crystal & symmetry & system & method & remark & result & measured \\
\hline
SrCa$_{2}$Se$_{3}$ & P-3m1 & - & r2SCAN & - & mean atomic volume 27.8 Å³/atom & - \\
V$_{5}$FeRu$_{2}$ & Cmmm & - & PBEsol & - & density of states within about 0.4 eV of the Fermi energy 1.070 states/eV per atom; highest zone-center phonon frequency of the computed cell 309.2 1/cm; excess enthalpy over a mechanical mixture of Cmmm V$_{5}$Ru$_{3}$ and Cmmm V$_{5}$Fe$_{3}$ 13.25 meV atom⁻¹ & - \\
PtB (platinum monoboride) & P-3m1 & - & PET-OMAD-S (machine-learned potential) & - & mean atomic volume 11.5 Å³/atom & PtB (P63/mmc): volume = 9.91 Å³/atom (diffraction) \\
Ag$_{2}$PbS$_{2}$Te & Imm2 & - & SCAN & - & density of states within about 0.2 eV of the Fermi energy 0.097 states/eV per atom & - \\
NiAlGe & P4/nmm & - & r2SCAN & - & density of states within about 0.2 eV of the Fermi energy 0.334 states/eV per atom; ħω_p (directional average) 5.299 eV; ab-plane unscreened plasma frequency 5.811 eV; intraband plasma frequency ω$_{p}$ (E ∥ c) 4.087 eV; direction-averaged ρλ 12.19 10⁻¹⁶ Ω m²; (ρλ)_ab 10.32 10⁻¹⁶ Ω m² & - \\
ordered MgS$_{0.2}$Te$_{0.8}$ & Imm2 & - & PET-OMAD-S (machine-learned potential) & without LO-TO splitting & maximum zone-center phonon frequency (no LO-TO splitting) 324 1/cm & - \\
MnSn & P2$_{1}$3 & - & HISS & - & calculated bandgap 0.00 eV & - \\
BaAuSnGe$_{2}$ & I4mm & - & HSE06 & - & calculated bandgap 0.00 eV & - \\
Al$_{5}$NP$_{3}$Sb & Cm & - & SevenNet-l3i5 (machine-learned potential) & - & G$_{Hill}$ 34.68 GPa; Young's modulus (Voigt–Reuss–Hill average) 90.59 GPa; highest zone-center phonon frequency of the computed cell 544.6 1/cm; VRH Poisson's ratio 0.306; polycrystalline longitudinal sound velocity 6.348 km s⁻¹; aggregate shear-wave velocity V$_{S}$ 3.355 km s⁻¹ & - \\
MnCo$_{3}$Al$_{2}$ & P4/mmm & - & r2SCAN & - & mean atomic volume 11.5 Å³/atom & - \\
YWN3 & R3c & - & r2SCAN & - & enthalpy of formation -1.18 eV per atom & - \\
RbNa$_{2}$CuO$_{2}$ & I4/mmm & - & AM05 & doubtful & m$_{h}$* (harmonic average over directions) 2.622 mₑ & - \\
Ta$_{5}$Ni & C2/m & - & HSE12s & - & density of states within about 0.2 eV of the Fermi energy 0.605 states/eV per atom & - \\
CuNiH$_{3}$ & Pm-3m & - & PET-OMat-S (machine-learned potential) & - & bulk modulus B 137 GPa & - \\
BaTe$_{3}$ (barium tritelluride) & P-42$_{1}$m & - & PBEsol & doubtful & average high-frequency dielectric constant 18.45; directionally averaged long-wavelength refractive index 4.295 & - \\
ZrAuIn & F-43m & biaxial ε$_{∥}$ = -2.25%, (111) plane & GLLB-SC & - & calculated direct band gap 0.533 eV & - \\